[PBEsol] Ba3 Sb2 [No. 164]: elastic modulus C44 = 15.00 GPa, Hill-averaged Poisson ratio = 0.299, vL (polycrystal) = 3.015 km/s, isotropic aggregate VS = 1.615 km/s, θD from elastic constants = 153.8 K
[HSE06] Al2 Pd4 Sc1 Ti1 [No. 123]: average volume per atom = 15.5 Å³ per atom
[PBEsol] LuScCu2O2S2 [P4mm]: enthalpy of formation = -2.00 eV atom⁻¹
[PBEsol] Ba1 Ge1 Pd1 Si2 [No. 107]: compression modulus = 85 GPa
[PBEsol] O4 Sc1 Ta1 [No. 119], -1.5% uniaxial strain along [001]: average volume per atom = 13.0 Å³ per atom
[r²SCAN] Mg2Cd4SeSTe4 [C2]: direction-averaged hole mass mh (harmonic mean) = 0.491 m₀, Voigt–Reuss–Hill shear modulus = 17.43 GPa, modulus of elasticity (Hill average) = 46.75 GPa, maximum zone-centre phonon frequency ω_max of the modelled cell = 288.2 cm-1, E_mix (ref. MgCd2SeTe2 and MgCd2STe2, both C2) = -0.176 meV per atom, Hill-averaged Poisson ratio = 0.341
[PBEsol] anatase TiO2 [I41/amd], +0.5% uniaxial strain along [110] (remark: without LO-TO splitting): highest optical phonon frequency at Γ = 618 cm-1; vs measured: unstrained TiO2 (anatase, I41/amd): highest zone-centre phonon = 639 cm⁻¹ (powder, Raman)
[HSE06] Ag6 As1 P1 S8 [No. 6]: average volume per atom = 22.5 Å³ per atom
[PET-OMAD-S (machine-learned potential)] Pt3 Si2 [No. 164]: lowest optical phonon frequency at Γ (imaginary shown as negative) = 57.60 cm-1
[r²SCAN] Pd1 Pt4 [No. 166]: computed energy gap = 0.00 eV
[MACE-MPA-0 (machine-learned potential)] La1 N1 Pt1 [No. 131]: compression modulus = 106 GPa
[HSE06] C40 CrSi2 [P6222], +4.5% uniaxial strain along [11-20] (remark: without LO-TO splitting): highest optical phonon frequency at Γ = 509 cm-1; vs measured: CrSi2 (P6222): highest zone-centre phonon = 456 cm⁻¹ (the highest Raman-active mode, at 295 K, by Raman spectroscopy, on a single crystal)
[SevenNet-l3i5 (machine-learned potential)] Ti2WRh3 [P4/mmm] (remark: without LO-TO splitting): highest optical phonon frequency at Γ = 252 cm-1
[r2SCAN+SOC] In3 S1 Se1 [No. 10]: enthalpy of formation = -0.49 eV atom⁻¹
[HSE06] OsAu5 [Cmmm]: DOS within ~0.2 eV of EF = 0.451 states/eV per atom
[r²SCAN] As2 Ba1 Co2 [No. 69]: density = 6.986 g/cm3, mean nearest-neighbour distance = 2.518 Å, average distance from Co to its 4 nearest neighbors = 2.307 Å
[LDA] Hg2 Li2 Se1 Te1 [No. 12] (remark: doubtful: it includes the strain energy of another functional's geometry): enthalpy of formation = -0.55 eV atom⁻¹
[HSE06] Ag1 Al5 Cu4 [No. 123]: enthalpy of formation = -0.12 eV atom⁻¹
[r2SCAN+D3(BJ)] Au1 F2 [No. 64], +1% uniaxial strain along [001] (remark: without LO-TO splitting): highest optical phonon frequency at Γ = 492 cm-1
[PET-OMAD-S (machine-learned potential)] In1 N4 Sc2 Y1 [No. 10] (remark: without LO-TO splitting): highest optical phonon frequency at Γ = 614 cm-1
[PBEsol] F6 Pd1 Ru1 [No. 148], -1% biaxial strain in the (0001) plane (remark: doubtful: two programs disagree under PBEsol): magnetic moment per atom = 0.00 μB per atom
[r²SCAN] Hf2 S1 [No. 164]: θD from elastic constants = 306.8 K
[SevenNet-l3i5 (machine-learned potential)] Co1 Mo4 Ru3 W2 [No. 38] (remark: doubtful: the cell and its end members may not have kept one structure): E_mix (ref. WMo2Co2 and WMo2Ru2, both I4mm) = -4.352 meV per atom
[r2SCAN+rVV10] Hf3 Pt1 S3 Se5 [No. 156], -1% biaxial strain in the (0001) plane: lowest optical phonon frequency at Γ (imaginary shown as negative) = 16.34 cm-1
[LDA] Be6 O1 Te5 [No. 157]: vL (polycrystal) = 5.123 km/s, isotropic aggregate VS = 3.010 km/s, θD from elastic constants = 377.3 K
[vdW-DF2] Ba1 Cu1 Sc1 Te3 [No. 63]: direction-averaged hole mass mh (harmonic mean) = 0.280 m₀
[rSCAN] Mg1 Ru1 Zn1 [No. 74]: DOS within ~0.2 eV of EF = 0.451 states/eV per atom
[r²SCAN] Br1 Cs2 F5 K1 Mo1 [No. 107], -3% biaxial strain in the (001) plane: lowest optical phonon frequency at Γ (imaginary shown as negative) = 52.39 cm-1
[LDA] Cu1 Ga1 Hg2 S1 Te3 [No. 8], +3.6% biaxial strain in the (001) plane: average volume per atom = 28.1 Å³ per atom
[LDA] Cu1 Sc1 Si1 [No. 194], +1.6% biaxial strain in the (0001) plane: lowest optical phonon frequency at Γ (imaginary shown as negative) = -178.6 cm-1
[PBEsol] Cd1 K1 P1 [No. 194]: elastic modulus C13 = 10.86 GPa, elastic modulus C33 = 32.45 GPa, elastic modulus C44 = 14.97 GPa, Hill-averaged Poisson ratio = 0.231, vL (polycrystal) = 4.097 km/s, isotropic aggregate VS = 2.424 km/s
[PBEsol] CdCu4O5 [I-4m2]: enthalpy of formation = -0.52 eV atom⁻¹